Calculated properties

| Crystal | Space group | Case | Method | Remark | Volume [Å³/atom] | expt. |
|---|---|---|---|---|---|---|
| LiZnSBr | P3m1 | - | PET-OMat-S (machine-learned potential) | - | 22.4 | - |
| FeCr2S4 (iron thiochromite) | C2/m | - | SevenNet-0 (machine-learned potential) | - | 13.8 | FeCr2S4 (Fd-3m): volume 17.83 Å³/atom (diffraction) |
| YNi4In | F-43m | - | HSE06 | - | 14.2 | - |
| Sr6S5Te | C2/m | - | r²SCAN | - | 29.2 | - |
| LuAl | Pm-3m | -0.8% strain applied along the [001] axis | SCAN+rVV10 | - | 20.6 | - |
| In8N5P3 | P3m1 | - | PBEsol | - | 18.7 | - |
| TaMo3Se7Te | P3m1 | - | BEEF-vdW | - | 23.1 | - |
| CuHg2InTeS3 | P1 | - | BEEF-vdW | - | 27.2 | - |
| ScInGa2N4 | Cm | - | HSE12s | - | 10.6 | - |
| Hg4MnSe2Te3 | Imm2 | - | PET-OMat-S (machine-learned potential) | not the ground state | 33.3 | - |
| CdZn2S2Se | C222 | (001) biaxial strain, ε = +1.5% | Stillinger-Weber (force field) | doubtful: it relaxed to a cell whose proportions differ from the given one's by over 8% | 21.6 | - |
| CdSnO3 (cadmium metastannate) | P21/m | - | MACE-MPA-0 (machine-learned potential) | - | 15.6 | - |
| Sr2HfZr2O8 | C2/m | - | HSE06 | - | 15.3 | - |
| Al3B2P3As2 | R3m | +1.5% biaxial strain in the (0001) plane | OFR2 | - | 18.2 | - |
| HgBe3Te4 | Amm2 | - | PBEsol | - | 25.1 | - |
| C40 CrSi2 | P6222 | at 5 GPa | PET-OMat-S (machine-learned potential) | - | 11.6 | CrSi2 (P6422) at ambient pressure: volume 12.02 Å³/atom (diffraction) |
| MgCdSeS | P1 | - | HISS | - | 24.8 | - |
| PbSe2 | I4/mcm | at 0.5 GPa | HSE06 | - | 26.8 | - |
| Hf2Ti2P | P-3m1 | - | PBEsol | - | 18.6 | - |
| WMoRu2 | I4/mmm | - | PET-OMAD-S (machine-learned potential) | - | 14.4 | - |
| Mo3CP2 | R32 | - | PBEsol | - | 12.9 | - |
| GaAlB2N4 | Cm | - | SevenNet-l3i5 (machine-learned potential) | - | 8.4 | - |
| KYSeS | C2/m | - | vdW-DF2 | - | 29.4 | - |
| In2AlAs2Sb | I-4m2 | - | PET-MAD-S 1.6 (machine-learned potential) | - | 28.4 | - |